Computed values

## PbSe, two-dimensional (2D) nanosheet, cell parameters taken from SnSe
WC results
E_vac − E_VBM: 4.30 eV

## quadruple perovskite CaCu3Ti4O12, -0.75% isotropic strain within the (111) plane
DFT (PBEsol) results
V/N: 9.9 A^3/atom
expt.: unstrained CaCu3Ti4O12 (Im-3): volume = 10.15 Å³/atom (diffraction)

## HfVSn2S8 (C2/m)
DFT (PBEsol) results
total magnetic moment per atom: 0.08 Bohr magnetons per atom

## WMoSe4 (P-6m2)
DFT (LDA) results
hole conductivity effective mass (directional harmonic mean): 0.890 m0

## YW2CoO8 (P2)
PBE+U results
formation energy from the elements: -2.44 eV/atom

## HgZn4S5 (R3m)
SevenNet-0 (machine-learned potential) results
bulk modulus K: 64 GPa

## GeSi3 (P3m1), +1.2% biaxial strain in the (0001) plane
DFT (PBE) results
lattice parameter a: 3.943 angstrom
lattice constant c: 19.26 angstrom
crystal density: 3.014 g/cm³
mean nearest-neighbour distance: 2.400 angstrom
smallest first-neighbour distance of silicon: 2.384 angstrom
distance from silicon to the furthest atom in its first coordination sphere: 2.437 angstrom

## TaVN2 (Imm2)
PET-OMAD-S (machine-learned potential) results
wavenumber of the lowest-lying optical phonon at the Brillouin zone centre (negative if imaginary): 265.5 cm-1